{"compound": "ZnCd4S2Te3", "space_group": "No. 8", "method": "HSE06@PBE", "calculated largest energy gap near the Fermi level [eV]": 0.761, "calculated energy gap between occupied and unoccupied states [eV]": 0.761}
{"compound": "θ-Al2O3", "system": "neutral point defect V_O (site 1 of 3), 30-atom cell", "experimental value": "undoped Al2O3 (θ, C2/m): band gap = 7.4 eV", "method": "HSE06@PBE", "calculated largest energy gap near the Fermi level [eV]": 4.238, "calculated energy gap between occupied and unoccupied states [eV]": 4.238}
{"compound": "AlIn3S6", "space_group": "No. 146", "system": "point defect Hg_In (site 1 of 3), 1 in 9", "method": "DFT (LDA)", "remark": "doubtful: the moment doesn't fit the electron count, so bands are partly filled on this k-mesh", "calculated largest energy gap near the Fermi level [eV]": 0.497, "calculated energy gap between occupied and unoccupied states [eV]": 0.000}
{"compound": "Al2GaN3", "space_group": "No. 36", "experimental value": "Al2GaN3 (alloy, P63mc): band gap = 4.87 eV (film, optical transmittance and reflectance)", "method": "DFT-PBE", "calculated largest energy gap near the Fermi level [eV]": 3.072, "calculated energy gap between occupied and unoccupied states [eV]": 3.072}
{"compound": "InSe", "system": "point defect Sn_In in a sheet, 1 in 16", "method": "DFT-PBEsol", "calculated largest energy gap near the Fermi level [eV]": 0.975, "calculated energy gap between occupied and unoccupied states [eV]": 0.000}
{"compound": "AlTaO4", "space_group": "Cmmm", "method": "vdW-DF-cx", "calculated largest energy gap near the Fermi level [eV]": 1.735, "calculated energy gap between occupied and unoccupied states [eV]": 1.735}
{"compound": "KNaMg2F6", "space_group": "P4/mmm", "system": "substitutional Rb on the K site, 1 in 4", "method": "DFT-PBEsol", "calculated largest energy gap near the Fermi level [eV]": 6.505, "calculated energy gap between occupied and unoccupied states [eV]": 6.505}
{"compound": "PtZrS2Se2", "system": "point defect I_S (next to 1 Pt and 2 Zr) in a sheet, 8.33% I", "method": "DFT-PBE", "remark": "doubtful", "calculated largest energy gap near the Fermi level [eV]": 0.356}